{"compound": "r-boron nitride", "space_group": "R3m", "system": "2D slab, 2 layers", "method": "GGA-PBEsol", "remark": "doubtful", "electron affinity [eV]": 1.4, "experiment": "BN (cubic, F-43m): electron affinity -0.3 eV"}
{"compound": "Sn2CGe", "space_group": "P3m1", "system": "(11-20) surface plane, 3.9 Å film", "method": "GGA-PBE", "electron affinity [eV]": 4.1}
{"compound": "AlGa3As4", "space_group": "Cm", "system": "(010) surface, 4.0 Å film", "method": "HSE06@PBE", "electron affinity [eV]": 3.4}
{"compound": "ordered SnS1.5Se0.5", "space_group": "Pmn21", "system": "2D slab, 1 layer", "method": "HSE06@PBE", "remark": "doubtful", "electron affinity [eV]": 4.9}
{"compound": "magnesium titanate (MgTiO3)", "system": "(0001)-oriented film, about 9 Å thick", "method": "GGA-PBE", "electron affinity [eV]": 2.0}
{"compound": "ZrSSe", "space_group": "P3m1", "system": "2D slab, 5 layers", "method": "LDA", "remark": "doubtful", "electron affinity [eV]": 5.5}
{"compound": "RuIn3", "space_group": "P42/mnm", "system": "(001) surface plane, 3.6 Å film", "method": "GGA-PBE", "electron affinity [eV]": 4.0}
{"compound": "greenockite (cadmium sulfide)", "system": "(10-10) surface plane, 10.7 Å film", "method": "PBE0@PBE", "electron affinity [eV]": 3.9, "experiment": "CdS (P63mc): electron affinity 4.5 eV (approximate value)"}
{"compound": "tin dioxide (SnO2)", "system": "(001)-oriented film, about 8 Å thick", "method": "PBE0@PBE", "electron affinity [eV]": 5.4}
{"compound": "ordered Cd0.8Zn0.2S0.6Se0.4", "space_group": "Imm2", "system": "(100) surface plane, 4.1 Å film", "method": "LDA", "electron affinity [eV]": 3.9}
{"compound": "Ga2AlP3", "space_group": "P3m1", "system": "(11-20) surface, 5.8 Å film", "method": "GGA-PBEsol", "electron affinity [eV]": 5.1}
{"compound": "wurtzite MgSe", "space_group": "P63mc", "system": "(11-20) surface, 10.5 Å film", "method": "HSE06@PBE", "electron affinity [eV]": 3.1}
{"compound": "Bi2Sb2SeTe5", "system": "sheet", "method": "GGA-PBE", "electron affinity [eV]": 4.5}
{"compound": "PtPdS4", "space_group": "P2/m", "system": "sheet, 1 layer", "method": "LDA", "electron affinity [eV]": 5.1}
{"compound": "tetragonal SrTiO3", "space_group": "I4/mcm", "system": "(100) surface, 5.5 Å film", "method": "GGA-PBEsol", "electron affinity [eV]": 2.4, "experiment": "SrTiO3 (perovskite, Pm-3m): electron affinity 4.1 eV (single crystal)"}
{"compound": "germanium monosulfide (GeS)", "space_group": "R3m", "system": "2D slab, 2 layers", "method": "PBE0@PBE", "remark": "doubtful", "electron affinity [eV]": 4.3, "experiment": "GeS (Pnma): electron affinity 4.11 eV (photoemission ionisation energy minus band gap)"}
{"compound": "BiSbTe3", "space_group": "R3m", "system": "2D slab, 1 layer", "method": "PBE+D3(BJ)", "electron affinity [eV]": 4.2}
{"compound": "silicon carbide (SiC)", "space_group": "P-6m2", "system": "(11-20) surface plane, 10.8 Å film", "method": "HSE03", "electron affinity [eV]": 4.3, "experiment": "SiC (4H, P63mc): electron affinity 3.4 eV"}
{"compound": "PbSnSTe", "space_group": "R3m", "system": "(11-20) surface plane, 4.4 Å film", "method": "HSE06@PBE", "electron affinity [eV]": 3.3}
{"compound": "ordered InAs0.5Sb0.5", "space_group": "Pmn21", "system": "(100) surface plane, 6.8 Å film", "method": "GGA-PBE", "electron affinity [eV]": 4.3}
{"compound": "LiScS2", "space_group": "R-3m", "system": "(11-20) surface, 3.7 Å film", "method": "GGA-PBEsol", "electron affinity [eV]": 3.4}
{"compound": "ordered MgS0.5Se0.5", "space_group": "P4/mmm", "system": "(110) surface plane, 8.0 Å film", "method": "GGA-PBEsol", "electron affinity [eV]": 3.2}
{"compound": "silica (SiO2)", "system": "(100)-oriented film, about 10 Å thick", "method": "GGA-PBE", "electron affinity [eV]": 4.0}
{"compound": "magnesium silicon nitride (MgSiN2)", "space_group": "R-3m", "system": "(11-20) surface plane, 5.7 Å film", "method": "GGA-PBEsol", "electron affinity [eV]": 2.5}